Computed values

* GeTiO3 [P4mm]: PBEsol mean atomic volume 12.4 A^3/atom
* HfGe3O8 [Amm2]: PBEsol mean atomic volume 10.4 A^3/atom
* ordered Ta0.5Nb0.5Se0.5S0.5Te [P3m1], at a pressure of 4 GPa: rev-vdW-DF2 mean atomic volume 22.1 A^3/atom
* arsenopyrite-type RuSbS: PBEsol mean atomic volume 18.1 A^3/atom
* TaNbMoP3 [R3], under biaxial strain of +0.8% in the (10-10) plane: PBEsol mean atomic volume 15.2 A^3/atom
* MgBi2SnO6 [R3]: LDA mean atomic volume 12.8 A^3/atom
* cubic pyrochlore Ca2Ta2O7: MACE-MPA-0+D3(BJ) (machine-learned potential) mean atomic volume 13.1 A^3/atom; vs experimental value: volume = 12.67 Å³/atom (diffraction)
* zincblende SnC: WC mean atomic volume 16.4 A^3/atom
* tetragonal MgF2, at a pressure of 2.5 GPa: PET-MAD-S 1.6 (machine-learned potential) mean atomic volume 10.6 A^3/atom; vs experimental value: MgF2 (P42/mnm) at ambient pressure: volume = 10.88 Å³/atom (diffraction)
* MoReSn2S8 [P3m1], under biaxial strain of +3% in the (0001) plane: PBE+D3(BJ) mean atomic volume 20.5 A^3/atom
* Al4Ta3C6 [R-3m]: PET-OMat-S (machine-learned potential) mean atomic volume 11.4 A^3/atom
* Ni3Ag2Cu3Al4 [P3m1]: PBEsol mean atomic volume 12.9 A^3/atom
* SnHfO2S [P4/mmm]: r²SCAN mean atomic volume 17.1 A^3/atom
* TiCoNi2Al2 [Amm2], -1.6% [010] uniaxial strain: r²SCAN mean atomic volume 12.3 A^3/atom
* LiNbO2 [P63/mmc], -2.4% uniaxial strain along [0001]: PBE mean atomic volume 9.7 A^3/atom; vs experimental value: unstrained LiNbO2 (P63/mmc): volume = 9.66 Å³/atom (diffraction)
* ordered Sn0.125Ge0.125Si0.75 [P3m1]: PBE mean atomic volume 22.5 A^3/atom